First-principles data

YCuF6 (R-3), neutral Y-on-Cu antisite, 32-atom cell by PBEsol+DMFT → long-time d-shell moment in the paramagnet (maximum over sites) 1.790 Bohr magnetons, largest instantaneous d-electron local moment 1.839 Bohr magnetons
HfWCr4 (F-43m), neutral Cr vacancy, 24-atom cell, from the pure elements by MS0 → E_form 2.6 eV
beta-MgMoO4 (C2/m, monoclinic) by sX-LDA → calculated largest energy gap near the Fermi level 4.914 eV, calculated HOMO-LUMO energy gap ΔEHL 4.914 eV [observed: optical gap = 4.97 eV (the energy at which the edge's Urbach tails converge, from 100 to 500 K, by optical absorption, on a single crystal)]
MgNa2Se4Sn(100) (I-4, tetragonal), slab thickness = 10.3 Å by PET-OMAD-S (machine-learned potential) (remark: doubtful: the cells may differ in a second way, such as a distortion that only some of them made, so their differences needn't come from the stated change) → surface energy per unit area 0.3 J/m^2
Pt2S2Se4Sn (C2/m, monoclinic), 2D form, layer number N = 1 by TM → ionization energy 6.0 eV
Bi2Rh2Y (Pmmn, orthorhombic) by TM → mean density of states in a window of roughly ±0.2 eV centred on EF 0.610 states/eV per atom
C5N3Zr8 (R-3m, rhombohedral) by HSE06 hybrid DFT → bulk modulus K 252 GPa
CN2O2Y2 (P6_3/mmc, hexagonal), substitutional Si on the C site, 1/6 substitution by r2SCAN meta-GGA → substitution energy E_sub 1.9 eV
ordered Cs0.5Rb0.5BiS2(100) (C2, monoclinic), slab thickness = 11.8 Å by DFT-LDA (remark: doubtful: it includes the strain energy of another functional's geometry) → surface energy per unit area 0.3 J/m^2
La2Pd2Pt(001) (Immm, orthorhombic), slab thickness = 8.0 Å by HSE06 hybrid DFT (remark: doubtful: it includes the strain energy of another functional's geometry) → surface energy per unit area 1.3 J/m^2
MgPt5As (P4/mmm), Li substituting for Mg, 1 in 4 by r2SCAN meta-GGA → mean density of states in a window of roughly ±0.4 eV centred on EF 0.458 states/eV per atom
Al3Ti2Zn(10-10) (P6_3/mmc, hexagonal), slab thickness = 4.4 Å by HSE06 hybrid DFT (remark: doubtful: it includes the strain energy of another functional's geometry) → surface energy per unit area 1.7 J/m^2
S2Se6SnTiZr2 (P1, triclinic) by rVV10 → ρ 4.879 g cm⁻³, average nearest-neighbor distance 2.574 Å, lattice constant a 7.134 Å, lattice parameter b 7.186 Å, unit-cell edge length c 7.538 Å, avg. distance from Sn to its 6 NNs 2.758 Å
PdPt2Sb2 (R-3m, rhombohedral) by DFT (PBEsol) (remark: without LO-TO splitting) → maximum zone-center phonon frequency (no LO-TO splitting) 188 cm^-1
VPtSe4 (C2/m), sheet, 1 layer by HSE06+D3(BJ) (remark: doubtful: this k-mesh is coarse for a metal) → EA 4.6 eV
SnTe2 (Pa-3), Se substituting for Te, 1 in 16 by r2SCAN meta-GGA → substitution energy E_sub -0.3 eV